{"compound": "molybdenum niobium sulfide MoNbS4", "space_group": "Amm2, no. 38", "method": "rVV10", "remark": "doubtful", "total energy with respect to the Pmmn-ordered phase [meV/atom]": 5.278}
{"compound": "VRuNiPt intermetallic", "space_group": "Pmmm, no. 47", "method": "AM05", "remark": "doubtful: it includes the strain energy of another functional's geometry", "formation energy from the elements [eV/atom]": -0.31}
{"compound": "cadmium lead selenide Cd5Pb2Se7", "space_group": "R3m, no. 160", "method": "r²SCAN", "electron effective mass [m_e]": 0.22}
{"compound": "Ta3Sn intermetallic", "space_group": "Pm-3n, no. 223", "method": "PBEsol", "formation energy from the elements [eV/atom]": -0.08}
{"compound": "strontium titanium lead oxide Sr3TiPbO7", "space_group": "I4mm, no. 107", "method": "LDA", "theoretical bandgap energy [eV]": 1.37}
{"compound": "BaMn2Ge2", "space_group": "I4/mmm", "system": "spins alternating (001) planes", "method": "rVV10", "total magnetic moment per atom [μ_B/atom]": 0.00}
{"compound": "MoIr3Co2 intermetallic", "space_group": "C2/m, no. 12", "method": "HSE06", "remark": "doubtful", "V/N [Å3/atom]": 13.7}
{"compound": "GeTiO3", "space_group": "P4mm, no. 99", "system": "at 16 GPa", "method": "r²SCAN", "V/N [Å3/atom]": 10.9}
{"compound": "NaSb3O4Br2", "space_group": "Amm2, no. 38", "method": "MACE-MPA-0 (machine-learned potential)", "remark": "without LO-TO splitting", "maximum zone-center phonon frequency (no LO-TO splitting) [cm-1]": 536}
{"compound": "copper germanide Cu4Ge", "space_group": "P4/nbm, no. 125", "method": "r²SCAN", "mass density [g/cm³]": 8.110, "mean nearest-neighbor separation [Å]": 2.407, "lattice parameter a [Å]": 5.064, "length of lattice vector c [Å]": 5.219, "⟨d⟩ from the Cu site to its 10 NNs [Å]": 2.576}
{"compound": "cobalt germanide CoGe4", "space_group": "P3_121, no. 152", "method": "SevenNet-0 (machine-learned potential)", "C44 [GPa]": 23.35, "νH": 0.392, "speed of sound (longitudinal, polycrystalline) [km s⁻¹]": 4.106, "polycrystalline transverse sound velocity [km s⁻¹]": 1.732, "Debye temperature from elastic constants [K]": 229.0}
{"compound": "Na2FeC5N6H4O3", "space_group": "Pnnm, no. 58", "system": "-2% biaxial strain in the (001) plane", "method": "PBEsol", "remark": "without LO-TO splitting", "maximum zone-center phonon frequency (no LO-TO splitting) [cm-1]": 3666, "measured": "unstrained Na2FeC5N6H4O3 (Pnnm): highest zone-centre phonon 3630 cm⁻¹ (FTIR)"}